r²SCAN+rVV10 run on GeTa2O7 [P21/c, monoclinic] finished: atomic volume = 11.0 Å³/atom
r²SCAN run on YSi2N3 [P6322, hexagonal] finished: atomic volume = 12.7 Å³/atom
r²SCAN run on BiSmO4 [P21/c, monoclinic] finished: atomic volume = 13.8 Å³/atom
r²SCAN run on Ga2Fe9Mg [P-3m1, trigonal] finished: atomic volume = 12.4 Å³/atom
r²SCAN run on Mo2SrO4 [P21/m, monoclinic] finished: atomic volume = 15.3 Å³/atom
r²SCAN run on zircon-type CrYO4 finished: atomic volume = 13.2 Å³/atom; vs measured: volume = 13.17 Å³/atom (diffraction)
r²SCAN+rVV10 run on BiInHfSe [P-3m1, trigonal] finished: atomic volume = 25.7 Å³/atom
r²SCAN run on Cu5Co13Y6 [Amm2, orthorhombic] finished: atomic volume = 14.8 Å³/atom